Simulation summary

LDA run on BaAl2SnO6 (R32), at 4.5 GPa finished: computed band gap = 0.21 eV
HSE06@PBE run on Ba2OCl2 (Cmmm, No. 65) finished: computed band gap = 4.51 eV
PBE run on K2TaBiO6 (P4/mmm, No. 123), at 10 GPa finished: lattice constant a = 4.039 Å, unit-cell edge length c = 8.080 Å, calculated density = 7.106 g/cm^3, mean nearest-neighbor separation = 2.161 Å, mean bond length between the Bi site and its 6 nearest neighbours = 2.043 Å
PBE run on cubic germanium(II) telluride finished: formation energy = -0.09 eV/atom; vs experiment: GeTe (R3m): formation enthalpy -33.5 kJ/mol
LDA run on rutile titanium(IV) oxide, -1% biaxial strain in the (001) plane finished: atomic volume = 10.0 A^3/atom; vs experiment: unstrained TiO2 (P42/mnm): volume 10.38 Å³/atom (diffraction)
MACE-MPA-0 (machine-learned potential) run on FeCo7 (Cmm2) finished: formation energy = 0.01 eV/atom
PET-OMat-S (machine-learned potential) run on CdCoF4 (Cmmm, No. 65) (remark: without LO-TO splitting) finished: highest Γ-point phonon frequency = 460 1/cm
PBE run on K2Pb2PSb (P3m1, No. 156) (remark: without LO-TO splitting) finished: highest Γ-point phonon frequency = 225 1/cm